Calculated properties

In the lab, Eu2S3O12 (phase not stated) shows a density of 3.997 g/cm³ (296 K, sample not very pure, pycnometry). We ran r²SCAN on Eu₂S₃O₁₂ (C2, monoclinic) and found that its crystal density is 3.18 g/cm^3, its energy relative to competing phases is 43 meV per atom and its E_coh is 4.85 eV per atom. We ran HSEsol on MgLiGeSe₃ (P3̄1m, trigonal) and found that its calculated minimum direct energy gap is 2.62 eV and its crystal density is 4.44 g/cm^3. As measured, CaC2 (P-1) has a volume of 16.32 Å³/atom (diffraction). We ran r²SCAN on CaC₂ (C2/m, monoclinic) and found that its volume per atom is 16.2 Å³/atom. When NiGeSe (P2₁3, cubic) is calculated with r²SCAN, the elastic shear modulus is 72 GPa and the Young's modulus is 177 GPa. We ran GGA-PBE on Bi₂AlNaCs₂ (Ibam, orthorhombic) and found that its crystal density is 4.96 g/cm^3, its energy relative to competing phases is -62 meV per atom and its E_coh is 2.23 eV per atom. When SnCuAc (P4₂mc, tetragonal) is calculated with r²SCAN, the K0 is 67 GPa. We ran r²SCAN on LaCo2B2C (I4/mmm) and found that its maximum on-site magnetic moment is 1.21 μB, its saturation magnetization is 0.00 T, its abs(P(EF)) is 0.0 % and its energy by which FM order is favored over the best competing order is -43 meV per magnetic atom. We ran r²SCAN on TcLiAs (P4/nmm, tetragonal) and found that its crystal density is 5.97 g/cm^3, its energy relative to competing phases is 135 meV per atom, its E_coh is 3.92 eV per atom and its density of states at the Fermi level is 0.36 per eV per atom. When In2WO4 (I-42d) is calculated with GGA-PBE, the net magnetization is 0.00 μB/atom. We ran GGA-PBE on MoVGaO₇ (Ama2, orthorhombic) and found that its net magnetization is 0.00 μB/atom. We ran r²SCAN+D3 on Rb₂SbCl₆ (P4/mmm, tetragonal) and found that its crystal density is 3.27 g/cm^3, its energy relative to competing phases is -16 meV per atom and its density of states at the Fermi level is 0.37 per eV per atom. We ran r²SCAN on CuTmAs₂ (P4/nmm, tetragonal) (remark: 4f levels left out) and found that its calculated VBM–CBM gap is 0.00 eV.